We ran PBEsol on Zr2FeSi3 (space group P63/mmc) and found that its density of states within about 0.4 eV of the Fermi energy is 0.668 states/eV per atom.

When Ba2CdS3 (space group Pnma) (+1.8% shear strain between [100] and [001]) is calculated with GLLB-SC, the theoretical direct gap E_g,dir is 3.836 eV.

When KCN (space group R3m) is calculated with RS-DDH, the theoretical bandgap energy is 9.10 eV.

When LaFeCN (space group P4/nmm) (at 10 GPa) is calculated with r²SCAN, the theoretical bandgap energy is 0.00 eV.

We ran r²SCAN on HfMn2Ni9 (space group I4/mmm) (I4/mmm order with 67% unlike pairs) and found that its ΔH_f is -0.26 eV atom⁻¹.

When Fe3Co4Ga2 (space group P-3m1) is calculated with PBEsol, the mass density is 8.933 g cm⁻³, the average nearest-neighbor distance ⟨d_NN⟩ is 2.426 Å, the cell parameter a is 3.972 Å, the c is 7.383 Å and the mean distance between the gallium site and the 8 closest atoms is 2.449 Å.

Experiment gives Ag2CdGeS4 (Pna21) a band gap of 2.32 eV (UV/vis/NIR diffuse reflectance). When wurtz-stannite Ag2CdGeS4 is calculated with LAK, the theoretical bandgap energy is 1.41 eV.

When Ba2PtAl (space group R3m) is calculated with MACE-MPA-0 (machine-learned potential), the volume per atom is 40.1 Å^3/atom.

We ran PBEsol on PtAu4Mg4 (space group I4/mmm) and found that its ΔH_f is -0.52 eV atom⁻¹.

We ran PBEsol on CsKZn2P2 (space group P-3m1) and found that its Θ_D (elastic) is 295.1 K.

When PuAl2 (space group P6/mmm) is calculated with rMS-RPBEl (remark: not the ground state), the density of states within about 0.2 eV of the Fermi energy is 1.482 states/eV per atom, the ⟨v_F⟩ is 1.955 10⁵ m/s, the spin polarization around the Fermi energy is 57.83 % and the largest atomic spin magnetic moment is 5.274 μ_B.

We ran PBEsol on AuLi2 (space group Immm) and found that its density of states within about 0.2 eV of the Fermi energy is 0.277 states/eV per atom and its ⟨v_F⟩ is 7.969 10⁵ m/s.

We ran SCAN+rVV10 on Cu4Sn2Te5S (space group Cm) and found that its theoretical bandgap energy is 0.00 eV.

We ran CHGNet 0.3.0 (machine-learned potential) on VIn2AlO6 (space group R3) and found that its single-crystal elastic constant C44 is 51.07 GPa, its Poisson's ratio (Voigt–Reuss–Hill average) is 0.340, its isotropic aggregate V_P is 6.093 km s⁻¹, its v_t (polycrystal) is 2.998 km s⁻¹ and its Θ_D (elastic) is 448.2 K.

When WCo2Al (space group Fm-3m) is calculated with PBEsol+SOC, the density of states within about 0.2 eV of the Fermi energy is 1.088 states/eV per atom, the largest atomic spin magnetic moment is 0.822 μ_B and the magnitude of the largest atomic orbital magnetic moment is 0.065 μ_B.

We ran r²SCAN on V3Re2Al (space group P4/mmm) (on the lattice of V3Ta2Al) and found that its average nearest-neighbor distance ⟨d_NN⟩ is 2.675 Å and its mean distance between the rhenium site and the 14 closest atoms is 2.874 Å.

We ran HSE06+D3 on In3Se2S (space group P3m1) (at 1.5 GPa) and found that its theoretical direct gap E_g,dir is 1.332 eV.

We ran r²SCAN on Cs2KTiF6 (space group Fm-3m) (-2.25% biaxial strain in the (111) plane, other dimensions held) and found that its average nearest-neighbor distance ⟨d_NN⟩ is 2.262 Å, its shortest Ti–X distance (X in the first shell) is 1.973 Å and its longest Ti–neighbour distance in the first coordination sphere is 1.973 Å.

When Ta2Nb3Ti2 (space group R-3m) is calculated with PBEsol, the volume per atom is 17.2 Å^3/atom.

We ran PBEsol on PSeO (space group I4/mmm) and found that its ΔH_f is -0.22 eV atom⁻¹.

When Sr2Ti2O5 (space group P4/mmm) is calculated with SevenNet-l3i5 (machine-learned potential), the compression modulus is 116 GPa.

We ran PET-OMat-S (machine-learned potential) on LaPtIn4Ga2 (space group P4/mmm) (+3% biaxial strain in the (001) plane, other dimensions held) and found that its energy relative to the unstrained structure is 16.22 meV per atom and its avg. in-plane stress (+ = tension) is 3.439 GPa.

We ran evGW@r2SCAN on Mo2VReTe8 (space group Imm2) (-2% biaxial strain in the (010) plane) and found that its theoretical direct gap E_g,dir is 1.289 eV.

When LaIrAg (space group Imma) (on the lattice of LaIrCu) is calculated with HSE06, the theoretical bandgap energy is 0.00 eV.